DFT results

When β-Si3N4 (P63/m) is calculated with DFT-r2SCAN, the density ρ is 3.20 g/cc, the energy relative to the most stable decomposition products is -498 meV per atom and the cohesive energy is 6.01 eV/atom. Experimentally, Si3N4 (P63/m) has a density of 3.2 g/cm³ (ceramic, hot-pressed, >95% Si3N4). Experimentally, Si3N4 (hexagonal) has a cohesive energy of 5.93 eV per atom (atomization energy from thermochemical data at 298 K).

We ran DFT-r2SCAN on the (20-21) Ag<sub>3</sub>CaGa<sub>2</sub> surface (#191) and found that its vacuum work function is 3.76 eV.

When TeO3 (R-3c) is calculated with r2SCAN+rVV10, the G-modulus is 117 GPa and the Young's modulus is 265 GPa.

We ran r2SCAN+DMFT at 600 K with a fixed double counting, paramagnetic, with an assumed rate for phonons on CoFeSi (#62) and found that its ρ<sub>DMFT</sub>(600 K) is 112 uOhm cm.

When Gd3NbO7 (Cmcm) is calculated with DFT-HSE06, the theoretical band gap E<sub>g</sub> is 4.31 eV.

We ran r2SCAN+U on CrFeO<sub>6</sub>Te (#102) and found that its formation energy is -1.71 eV/atom.

When Al<sub>2</sub>O<sub>6</sub>Sr<sub>3</sub> (#4) is calculated with DFT-HSE06, the theoretical band gap E<sub>g</sub> is 5.36 eV. Experimentally, Al2O6Sr3 (Pa-3) has a band gap of 6.3 eV.

When Bi<sub>6</sub>NbO<sub>12</sub> (#148) is calculated with DFT-r2SCAN, the incompressibility is 76 GPa.

When C<sub>5</sub>NbZr<sub>4</sub> (#12) (spin-orbit: if heavy) is calculated with DFT-r2SCAN, the r2SCAN square-wire resistivity ρ (w = 8 nm, T = 300 K, any SOC correction included) is 42.1 uOhm cm.

When Ag<sub>2</sub>S<sub>4</sub>SiSr (#23) is calculated with DFT-r2SCAN, the incompressibility is 51 GPa.

When LaS<sub>8</sub>Ti<sub>4</sub> (#166) is calculated with DFT-r2SCAN, the density ρ is 3.46 g/cc, the energy relative to the most stable decomposition products is 13 meV per atom, the cohesive energy is 5.31 eV/atom and the electronic density of states at the Fermi level N(E<sub>F</sub>) is 0.52 per eV per atom.

We ran DFT-HSE06 on La<sub>4</sub>O<sub>12</sub>Ti<sub>3</sub> (#148) and found that its theoretical band gap E<sub>g</sub> is 4.65 eV. In the lab, La4O12Ti3 (R-3) shows a band gap of 3.9 eV (powder, diffuse reflectance).

We ran DFT-r2SCAN on Fe4Pt5 (I4/mmm) and found that its mean atomic volume is 14.2 Å³/atom.

When Ca3Ga2Ge3O12 (Ia-3d) is calculated with HSE06, on the structure from r2SCAN, of the electrons alone, at long wavelengths, the refractive index n (HSE06) is 1.830 and the HSE06 birefringence is 0.000. Experimentally, it has a refractive index of 1.814 (powder, at 589 nm, grain immersion).

We ran r2SCAN+rVV10 on Pb<sub>5</sub>Te<sub>6</sub> (#12) and found that its mean atomic volume is 34.5 Å³/atom.

When zincblende AsB is calculated with a fit to the RPA's screening (on r2SCAN's bands), the inverse range of the dielectric screening is 1.36 Å⁻¹.

When Ag<sub>2</sub>MnO<sub>4</sub>Zn (#10) is calculated with r2SCAN+U, the MFP above which phonons contribute half of κ<sub>L</sub> at 300 K from the Boltzmann transport equation with r²SCAN+U is 51.3 nm and the four-phonon scattering fraction for heat-carrying modes at 300 K from the Boltzmann transport equation with r2SCAN+U is 18.0 %.

When In<sub>2</sub>P<sub>4</sub>SnZn (#121) is calculated with DFT-r2SCAN, the G-modulus is 38 GPa and the Young's modulus is 97 GPa.

We ran DFT-r2SCAN on ordered TaGa<sub>1.5</sub>Al<sub>1.5</sub> (#115) and found that its mean atomic volume is 15.6 Å³/atom.

We ran r2SCAN+rVV10 on the (331) AsBi<sub>3</sub>In<sub>4</sub> surface (#215) and found that its γ<sub>surf</sub> is 0.54 J/m².

We ran r2SCAN with independent particles and HSE06's gap, where absorption reaches 1 per μm on O<sub>19</sub>Sr<sub>4</sub>Ta<sub>6</sub> (#197) (gap: HSE06, wavelength: 589, thickness: 500) (remark: 0.74 eV above the gap) and found that its optical absorption edge taken at α = 1 μm⁻¹ is 4.54 eV.

We ran r2SCAN+U with independent particles and r2SCAN+U's gap, at 589 nm on CaCuGe<sub>2</sub>O<sub>6</sub> (#15) and found that its double refraction at 589 nm (if that is longer than the direct-gap wavelength) is 0.097 and its sub-direct-gap refractive index n(589 nm) is 2.02.

When BrI<sub>2</sub>N<sub>3</sub>Sr<sub>6</sub> (#164) is calculated with DD-RSH-CAM with spin-orbit coupling, the theoretical band gap E<sub>g</sub> is 3.40 eV.

We ran DFT-r2SCAN on Mn3Ni5 (Cmmm) and found that its hyperbolic bandwidth is 0.00 eV, its C*<sub>ab</sub> is 2, its color coordinate L* is 85, its red–green coordinate a* is 0.00, its CIELAB yellow-blue coordinate b* is 2 and its lowest principal plasma energy is 3.46 eV.